Calculated properties

trigonal AgAlS₂ in P3m1, No. 156 (-0.8% (112̄0) biaxial strain) was studied in SOGGA, where its average volume per atom equals 17.5 Å³/atom. As measured, unstrained AgAlS2 (P3m1) has a volume of 18.14 Å³/atom (diffraction).
Co2SbAsS2 in P21 was studied in MS1, where its average volume per atom equals 15.5 Å³/atom.